formula; symmetry; system; theory; remark; result; lab value
V4ZnAlC2; P-6m2; on the lattice of V4AuAlC2; HSE06; -; density of electronic states g(E) within roughly 0.2 eV on either side of the Fermi level 0.443 states/eV per atom; -
LiPF6; Fm-3m; -; r²SCAN+SOC; -; E_form -2.95 eV per atom; LiPF6 (R-3): formation enthalpy = -2296 kJ/mol (298.15 K)
Cd4Hg2S3TeSe2; Cm; -; SG4; -; lowest zone-center optical phonon frequency (negative if imaginary) 21.32 cm⁻¹; -
Nb4VCrC2N4; Cm; -; r²SCAN-L; -; density of electronic states g(E) within roughly 0.4 eV on either side of the Fermi level 0.399 states/eV per atom; -
LaAu2Si2; I4/mmm; -; MS2; -; density of electronic states g(E) within roughly 0.2 eV on either side of the Fermi level 0.266 states/eV per atom; -
Ta2HfC2Si; I4mm; at the lattice parameters of Ta2NbC2Si; r2SCAN; -; lowest zone-center optical phonon frequency (negative if imaginary) 85.88 cm⁻¹; -
Mg2LiTlSe4; Cm; -; PBEsol; without LO-TO splitting; top zone-centre optical mode 368 cm⁻¹; -
ordered Rb2Se0.5Te0.5; R-3m; -; PET-OMat-S+D3(BJ) (machine-learned potential); -; lowest zone-center optical phonon frequency (negative if imaginary) 34.81 cm⁻¹; -